formula; space group; theory; average volume per atom [Å^3/atom]; expt.
LaRu2Al; R-3m; r²SCAN; 18.4; -
CaOs2Si2; I4/mmm; PBE; 17.2; -
Mg2PtCd; Fm-3m; PBE; 18.0; -
Cs2ThBr6; P-3m1; r²SCAN+rVV10; 37.6; -
PdO2; R-3m; PBE; 14.2; -
KZr3C2O2; R-3m; r²SCAN; 13.7; -
RbHgScTe3; Cmcm; r²SCAN; 34.3; -
Sc2SnC MAX phase; -; r²SCAN+rVV10; 18.1; -
MgCu2CdSb2; P-4m2; r²SCAN; 20.4; -
1T-LiTiS2; P-3m1; r²SCAN; 16.3; volume = 16.03 Å³/atom (diffraction)
α-Hg3S2Cl2; -; HSE06; 27.1; volume = 25.52 Å³/atom (diffraction)
ScH; P4_2/mmc; r²SCAN; 13.3; -
Cs2HgPdCl6; I4/mmm; r²SCAN+rVV10; 28.9; volume = 30.03 Å³/atom (diffraction)
RbGeBrCl2; Pna2_1; r²SCAN; 32.2; -
In2(NO2)Cl5; P1; rev-vdW-DF2; 23.2; -
InS; C2/m; rev-vdW-DF2; 25.3; InS (Pnnm): volume = 23.29 Å³/atom (diffraction)
Na2Sm3Hg2Tl2; I4/mmm; r²SCAN; 27.8; -
YFeCo; Imma; r²SCAN; 16.1; -
NaRu2P2; I4/mmm; r²SCAN; 15.5; -
SrAg2Bi2; P4/nmm; r²SCAN; 28.4; -
BaCeO3; Imma; r²SCAN; 17.2; BaCeO3 (Pnma): volume = 17.02 Å³/atom (298 K, diffraction)
Li3SbS3; R3m; r²SCAN; 20.0; -
RbI3; Pnma; r²SCAN+rVV10; 42.8; -
Na4Tl15Te20; I4; r²SCAN; 34.0; -